When NiPtGeO6 (space group Cm, no. 8) is calculated with rVV10, the formation energy is -1.01 eV per atom.
When NbReSeTe3 (space group P3m1, no. 156) is calculated with vdW-DF-C09 (remark: doubtful: a missing or small moment may come from starting with too little spin, or none), the net magnetic moment is 0.00 μB per atom.
When ordered Y3Sn0.5Si0.5C (space group Fm-3m, no. 225) is calculated with r2SCAN, the density of states within about 0.4 eV of the Fermi level is 0.404 states/eV per atom.
When NbAgCo4 (space group F-43m, no. 216) is calculated with PBEsol+SOC, the computed band gap is 0.00 eV.
We ran LDA on CdI2Cl (space group C2, no. 5) and found that its formation energy is -0.81 eV per atom.
When Nb4CSb2P (space group P-3m1, no. 164) (keeping the Zr4CSb2P lattice) is calculated with r2SCAN, the mean distance to the nearest neighbour is 2.551 Å and the mean distance from the Nb site to its 3 nearest neighbours is 2.403 Å.
When HfZr2N (space group C2, no. 5) (uniaxial strain ε = -1% along [100]) is calculated with HSE06, the computed band gap is 0.00 eV.
When Zr2CoAl8 (space group P4/mmm, no. 123) is calculated with HSE06, the computed band gap is 0.00 eV.
When LuPd2Ge2 (space group I4/mmm, no. 139) is calculated with OFR2 (remark: doubtful: it includes the strain energy of another functional's geometry), the formation energy is -0.71 eV per atom.
We ran HSE06 on strontium thioaluminate (SrAl2S4) (space group I422, no. 97) and found that its computed band gap is 4.95 eV.
We ran r2SCAN+D3(BJ) on SrMg2Si2O7 (space group Imm2, no. 44) and found that its mean electron effective mass is 0.42 electron masses.
When NbRh3Ga2 (space group P4/mmm, no. 123) is calculated with HSE06, the elastic constant C33 is 359.1 GPa, the elastic constant C44 is 116.6 GPa, the Poisson's ratio (Hill average) is 0.308, the longitudinal speed of sound in a polycrystal is 5.872 km/s, the transverse speed of sound in a polycrystal is 3.095 km/s and the elastic Debye temperature is 426.5 K.
When ordered Hf0.25Zr0.75P (space group Pm-3m, no. 221) is calculated with HSE06, the formation energy is -1.47 eV per atom.
When HfZr2S2Se4 (space group P3m1, no. 156) (+0.75% equibiaxial strain in (0001)) is calculated with rVV10, the energy relative to the unstrained cell is 1.170 meV/atom and the mean in-plane stress, positive in tension is 0.991 GPa.
When CdNi2Ga (space group P4/mmm, no. 123) (keeping the MgNi2Ga lattice) is calculated with r2SCAN, the mean distance to the nearest neighbour is 2.500 Å and the mean distance from the Cd site to its 14 nearest neighbours is 2.796 Å.
We ran PET-MAD-S 1.6 (machine-learned potential) on SrLaPSe (space group R3m, no. 160) (+0.8% equibiaxial strain in (0001)) and found that its energy relative to the unstrained cell is 1.210 meV/atom and its mean in-plane stress, positive in tension is 0.801 GPa.
We ran PET-MAD-S 1.6 (machine-learned potential) on cubic perovskite cesium magnesium chloride and found that its longitudinal speed of sound in a polycrystal is 4.469 km/s, its transverse speed of sound in a polycrystal is 2.664 km/s and its elastic Debye temperature is 296.1 K.
When cobalt diboride (CoB2) (space group P6_3/mmc, no. 194) is calculated with OFR2, the density of states within about 0.2 eV of the Fermi level is 0.408 states/eV per atom.
When xenon difluoride (XeF2) (space group I4/mmm, no. 139) (under an applied pressure of 2 GPa) is calculated with LDA, the volume is 17.1 Å³ per atom.
We ran r2SCAN on zinc metavanadate (ZnV2O6) (space group Amm2, no. 38) (remark: doubtful) and found that its hole mass (harmonic mean over directions) is 1.727 m_e.
When SrAuZn3 (space group I4mm) is calculated with r2SCAN, the lattice constant a is 4.315 Å, the lattice constant c is 11.08 Å, the density is 7.743 g/cm³ and the mean distance to the nearest neighbour is 2.722 Å.
We ran r2SCAN on silicon diselenide (SiSe2) (space group C222_1, no. 20) (remark: without LO-TO splitting) and found that its highest zone-center phonon frequency is 459 cm⁻¹. Measurements on SiSe2 (bulk chain structure of edge-sharing tetrahedra, Ibam) find a highest zone-centre phonon of 515 cm⁻¹ (Raman).
When Sc4In2YN7 (space group R3m, no. 160) is calculated with r2SCAN, the formation energy is -1.48 eV per atom.
When BaSr2I6 (space group R-3m) is calculated with r2SCAN+rVV10, the density is 4.198 g/cm³, the mean distance to the nearest neighbour is 3.340 Å, the lattice constant a is 4.866 Å, the lattice constant c is 62.15 Å and the mean distance from the Sr site to its 6 nearest neighbours is 3.304 Å.